vacancy-ordered double perovskite Cs2SnBr6; r²SCAN; density 4.339 g/cc; average nearest-neighbor distance 2.908 Å; cell parameter a 10.98 Å; average of the 6 shortest interatomic distances from the Sn site 2.630 Å [experiment: a = 10.8 Å]
CuInTe2 [No. 160]; r²SCAN; density 5.944 g/cc; average nearest-neighbor distance 2.644 Å; cell parameter a 4.393 Å; cell parameter along the c axis 21.74 Å; minimum nearest-neighbour distance for Cu 2.582 Å [experiment: CuInTe2 (chalcopyrite, I-42d): density 6.1 g/cm³]
NaBa2O6Cl [Fm-3m]; GGA-PBEsol; density 5.569 g/cc; average nearest-neighbor distance 1.985 Å; cell parameter a 7.999 Å; average of the 6 shortest interatomic distances from the Cl site 1.694 Å
IrTeBr [No. 160]; rVV10; density 8.322 g/cc; average nearest-neighbor distance 2.659 Å; cell parameter a 3.865 Å; cell parameter along the c axis 18.49 Å; average of the 6 shortest interatomic distances from the Ir site 2.679 Å
Ag2CrSe2F [No. 59], collinear AFM, moments changing sign from one (010) plane to the next; r²SCAN; density 6.707 g/cc; average nearest-neighbor distance 2.502 Å
ordered Hf0.5Zr0.5Se3 [No. 6]; r2SCAN+D3(BJ); density 6.510 g/cc; average nearest-neighbor distance 2.534 Å; cell parameter a 5.410 Å; b 3.737 Å; cell parameter along the c axis 9.462 Å; lattice angle β of the conventional cell 97.53 deg
RbRaF6 [No. 147]; r²SCAN; density 5.058 g/cc; average nearest-neighbor distance 2.264 Å; cell parameter a 7.317 Å; cell parameter along the c axis 9.037 Å
ordered NaMgAs0.5P0.5 [No. 115]; r²SCAN; density 2.542 g/cc; average nearest-neighbor distance 2.760 Å; cell parameter a 4.524 Å; cell parameter along the c axis 6.400 Å; average of the 10 shortest interatomic distances from the Mg site 3.028 Å
Cr3SiP [No. 63]; GGA-PBEsol; density 5.575 g/cc; average nearest-neighbor distance 2.307 Å; cell parameter a 2.908 Å; b 12.26 Å; cell parameter along the c axis 7.186 Å; average of the 6 shortest interatomic distances from the Si site 2.501 Å
V6WPd [No. 139]; r²SCAN; density 9.058 g/cc; average nearest-neighbor distance 2.576 Å; cell parameter a 4.242 Å; cell parameter along the c axis 12.14 Å; average of the 14 shortest interatomic distances from the V site 2.774 Å
AuNi4In [P-6m2]; GGA-PBEsol; density 11.53 g/cc; average nearest-neighbor distance 2.455 Å; cell parameter a 4.243 Å; cell parameter along the c axis 5.050 Å; average of the 11 shortest interatomic distances from the Au site 2.623 Å
ordered Ba0.25Sr0.25Ca0.5Se2 [No. 89]; HSE06; density 4.795 g/cc; average nearest-neighbor distance 2.655 Å; cell parameter a 6.388 Å; cell parameter along the c axis 7.949 Å; avg. 1NN shell distance (Se site) 2.386 Å
V3Pt [No. 221]; r²SCAN; density 10.44 g/cc; average nearest-neighbor distance 2.695 Å; cell parameter a 3.811 Å; average of the 12 shortest interatomic distances from the Pt site 2.695 Å [experiment: a = 3.918 Å (diffraction)]
MgNb2O6 [P-31m]; HSE06; density 4.876 g/cc; average nearest-neighbor distance 1.998 Å; cell parameter a 5.166 Å; cell parameter along the c axis 4.511 Å; average of the 6 shortest interatomic distances from the Nb site 1.975 Å [experiment: MgNb2O6 (magnocolumbite, Pbcn): density 4.99 g/cm³]
In5P2Bi2Sb [C2]; r²SCAN; density 6.078 g/cc; average nearest-neighbor distance 2.667 Å; cell parameter a 14.16 Å; b 6.373 Å; cell parameter along the c axis 10.02 Å; lattice angle β of the conventional cell 134.7 deg
WP [No. 109]; r²SCAN; density 12.32 g/cc; average nearest-neighbor distance 2.456 Å; cell parameter a 3.220 Å; cell parameter along the c axis 11.17 Å; minimum nearest-neighbour distance for W 2.456 Å [experiment: WP (MnP type, Pnma): density 12.06 g/cm³ (direct density measurement)]
CO2 [No. 60]; r2SCAN+rVV10; density 1.771 g/cc; average nearest-neighbor distance 1.161 Å; cell parameter along the c axis 5.653 Å; minimum nearest-neighbour distance for C 1.161 Å [experiment: CO2 (dry ice, Pa-3): density 1560 kg/m³]
ordered PbHf0.5Ti0.5O3 [No. 123], ordered, space group P4/mmm, 67% unlike pairs; HSE06; density 9.358 g/cc; average nearest-neighbor distance 2.148 Å
Ni2AlB2 [No. 65]; GGA-PBEsol; density 6.066 g/cc; average nearest-neighbor distance 2.016 Å; cell parameter a 2.973 Å; b 11.01 Å; cell parameter along the c axis 2.776 Å; average of the 6 shortest interatomic distances from the Ni site 2.159 Å
LaIrGaSi [Cmcm]; GGA-PBEsol; density 8.997 g/cc; average nearest-neighbor distance 2.636 Å; cell parameter a 4.284 Å; b 17.40 Å; cell parameter along the c axis 4.249 Å; average of the 5 shortest interatomic distances from the Ir site 2.445 Å
Ir4Ni3Ga [No. 139]; GGA-PBEsol; density 16.57 g/cc; average nearest-neighbor distance 2.566 Å; cell parameter a 3.793 Å; cell parameter along the c axis 14.13 Å; average of the 12 shortest interatomic distances from the Ir site 2.622 Å
NbW2CrN2 [No. 99]; r²SCAN; density 12.96 g/cc; average nearest-neighbor distance 2.111 Å; cell parameter a 3.024 Å; cell parameter along the c axis 7.571 Å; average of the 5 shortest interatomic distances from the Nb site 2.188 Å
Cs2NaCrI6 [No. 164]; r²SCAN; density 4.216 g/cc; average nearest-neighbor distance 3.062 Å; cell parameter a 8.214 Å; cell parameter along the c axis 7.430 Å; average of the 6 shortest interatomic distances from the Cr site 2.781 Å
Ca5O4Se [C2/m]; r²SCAN; density 3.378 g/cc; average nearest-neighbor distance 2.406 Å; cell parameter a 11.49 Å; b 3.511 Å; cell parameter along the c axis 9.313 Å; lattice angle β of the conventional cell 116.0 deg